DFT results

As measured, GaAs (F-43m) has a band gap of 1.4 eV (zincblende). At the r²SCAN+D3(BJ) level, zinc blende gallium arsenide (F4̄3m) shows a theoretical lowest direct band-gap energy E_dir of 1.077 eV.
According to WC, lutetium tantalate (P4̄m2) (P = 4 GPa) has a theoretical lowest direct band-gap energy E_dir of 2.531 eV.
According to PBE, Pb2ScNbO6 (P4/mmm) (on the lattice of Ba2ScNbO6) (remark: doubtful) has a hole eff. mass (directional harmonic avg.) of 1.593 mₑ.
According to PBE, ordered Cd₀.₇₅Zn₀.₂₅Te₀.₅Se₀.₅ (Cmm2) ((010) in-plane biaxial strain of +1%, no out-of-plane cell relaxation) has an average nearest-neighbour interatomic distance of 2.655 Å, a shortest center-to-vertex distance in the Se coordination polyhedron of 2.552 Å and a distance from selenium to the furthest atom in its first coordination sphere of 2.748 Å.
According to PBE, ordered Mg₀.₅Cd₀.₅SnO₃ (Cm) (-1% [100] uniaxial strain) (remark: doubtful) has a hole eff. mass (directional harmonic avg.) of 5.005 mₑ.
According to HSE06, TaVO₅ (Pm) (P = 6 GPa) has a theoretical lowest direct band-gap energy E_dir of 2.643 eV.
In experiments on unstrained SbI3Cl8 (P-1), the volume is 31.29 Å³/atom (diffraction). At the MACE-MPA-0+D3(BJ) (machine-learned potential) level, SbI₃Cl₈ (P1̄) (-0.5% [100] uniaxial strain) shows an average volume per atom of 32.9 Å³/atom.
At the SevenNet-l3i5+D3(BJ) (machine-learned potential) level, PbSi₅C₆ (P3m1) shows a min. optical phonon freq. at Γ (imag. as negative) of 66.31 cm^-1.
At the PBEsol level, Ga₄Al₄N₇P (Cm) (-1.2% (010) biaxial strain) shows a unit cell dimension a of 21.50 Å, a b of 3.254 Å, a c of 5.535 Å, a ρ of 4.575 g/cm³, an average nearest-neighbour interatomic distance of 1.917 Å and a shortest center-to-vertex distance in the Ga coordination polyhedron of 1.946 Å.
At the TPSS level, GeSb2Se2Te2 (I-4m2) shows a theoretical energy band gap of 0.00 eV.
According to PBE, ZrSi5Ge6 (C2) (remark: doubtful) has a hole eff. mass (directional harmonic avg.) of 0.570 mₑ.
At the WC level, ordered Hf₀.₅Zr₀.₅O₂ (P2₁/m) (-0.5% (010) biaxial strain) shows a theoretical lowest direct band-gap energy E_dir of 4.207 eV.
At the PET-OMat-S (machine-learned potential) level, RuCu₄ (R3̄m) shows a formation energy per atom of 0.12 eV/atom.
According to PET-OMat-S (machine-learned potential), Nb₂Si₂CGe₃ (Amm2) has a formation energy per atom of 0.45 eV/atom.
According to PET-MAD-S 1.6 (machine-learned potential), InAlGaP₃ (Cm) has a min. optical phonon freq. at Γ (imag. as negative) of 58.35 cm^-1.
In the lab, MoSi2 (I4/mmm) shows a Young's modulus of 421.69 GPa (293 K). In the lab, MoSi2 (tetragonal, I4/mmm) shows a shear modulus of 164.8 GPa (about 95% dense, 5.991 g/cc). At the PET-OMAD-S (machine-learned potential) level, beta-molybdenum disilicide shows a G_VRH of 133.3 GPa, a Hill Young's modulus EH of 327.6 GPa, a C11 of 385.4 GPa, a C12 of 81.40 GPa, a C13 of 129.3 GPa and a C33 of 364.1 GPa.